Simulation summary

## cubic Be1 Li1 P1 (F-43m, no. 216)
PBEsol results
directionally averaged hole effective mass (harmonic mean): 0.262 m₀
G_VRH: 61.89 GPa
E_VRH: 147.3 GPa
C11: 167.2 GPa
C12: 35.15 GPa

## rhombohedral Ga3 Hf1 Ni1 Zr1 (R3m, no. 160)
optPBE-vdW results
computed energy gap: 0.0 eV

## monoclinic Cd1 Mg1 Se2 Te1 Zn1 (Pm, no. 6)
HSE06 results
computed energy gap: 2.0 eV

## ZrSiO4 (P63mc)
MACE-MPA-0 (machine-learned potential) results
lowest zone-centre optic mode frequency (negative when imaginary): 25.56 cm^-1

## Cd3ZnSeTe3 (R3m), -2.25% biaxial strain in the (10-10) plane
r2SCAN results
lowest zone-centre optic mode frequency (negative when imaginary): 21.28 cm^-1

## trigonal Ag2 Li1 Lu1 P2 (P-3m1, no. 164)
MACE-MPA-0 (machine-learned potential) results
lowest zone-centre optic mode frequency (negative when imaginary): 65.19 cm^-1

## cubic Ir4 Sc1 Sr1 (F-43m, no. 216)
r2SCAN-L results
enthalpy of formation: -0.5 eV per atom

## In4GaP2Sb3 (R3m), +2% biaxial strain in the (0001) plane, other dimensions held
LDA results
E_strained − E_unstrained: 9.040 meV/atom
average in-plane normal stress (+ tensile, − compressive): 2.401 GPa

## chalcopyrite CdSiAs2 (I-42d, no. 122), (100)-plane biaxial strain: +1%
PBEsol results
computed lowest direct bandgap: 0.554 eV
experiment: unstrained CdSiAs2 (chalcopyrite, I-42d): band gap = 1.55 eV (298 K, direct)

## chalcopyrite InGaP2
PBEsol results
remark: doubtful
κph ∥ c at room temperature: 35.03 W/(m·K)

## BaMgO2 (P4/mmm)
r2SCANh results
computed energy gap: 1.4 eV

## tetragonal Bi1 Ca2 Li1 O1 (P4/mmm, no. 123)
r2SCAN+D3(BJ) results
average volume per atom: 20 Å^3/atom

## cubic Cu3 Ni1 (Pm-3m, no. 221)
HSE12s results
remark: without LO-TO splitting
highest phonon wavenumber at q = 0 (without LO–TO splitting): 244 cm^-1

## trigonal Al1 Ga2 P3 (P3m1, no. 156), in the Ga2AlAs3 lattice
MACE-MPA-0 (machine-learned potential) results
remark: without LO-TO splitting
highest phonon wavenumber at q = 0 (without LO–TO splitting): 373 cm^-1

## hexagonal C2 Ga1 Si1 Zr4 (P-6m2, no. 187)
PBEsol results
remark: without LO-TO splitting
highest phonon wavenumber at q = 0 (without LO–TO splitting): 573 cm^-1

## In3Ga5Se5S3 (P3m1), at 1 GPa
HSE06+D3(BJ) results
computed lowest direct bandgap: 1.637 eV

## cubic Ag1 Sn2 (Fm-3m, no. 225)
rSCAN results
remark: doubtful: it includes the strain energy of another functional's geometry
enthalpy of formation: 0.1 eV per atom

## rhombohedral F6 Li8 S1 (R-3, no. 148)
PET-MAD-S 1.6 (machine-learned potential) results
remark: without LO-TO splitting
highest phonon wavenumber at q = 0 (without LO–TO splitting): 577 cm^-1

## MgPt3In2 (P-3m1)
PBEsol results
DOS near EF (about ±0.2 eV): 0.367 states/eV per atom
C11: 207.7 GPa
C12: 131.9 GPa
C13: 104.9 GPa
C33: 258.8 GPa
C44: 13.89 GPa

## InGaAl2P2Sb2 (Pm)
PBEsol results
compression modulus: 62 GPa

## orthorhombic B4 Hf1 Ni4 Zr1 (Cmmm, no. 65), shear strain of +3.6% between the [001] and [010] directions
PBEsol results
remark: without LO-TO splitting
highest phonon wavenumber at q = 0 (without LO–TO splitting): 709 cm^-1

## HP1-SiS2 (P21/c, no. 14), pressure: 4 GPa
rVV10 results
remark: without LO-TO splitting
highest phonon wavenumber at q = 0 (without LO–TO splitting): 581 cm^-1
experiment: SiS2 (bulk chain structure of edge-sharing tetrahedra, Ibam) at ambient pressure: highest zone-centre phonon = 630 cm⁻¹ (Raman)

## monoclinic B4 Fe1 Mn1 Re2 (Pm, no. 6)
PBEsol results
enthalpy of formation: -0.3 eV per atom

## rhombohedral Ga1 S1 (R-3m, no. 166), -3% strain applied along the [11-20] axis
r2SCAN+D3(BJ) results
E_strained − E_unstrained: 7.354 meV/atom
longitudinal stress in uniaxial tension (+) or compression (−): -3.664 GPa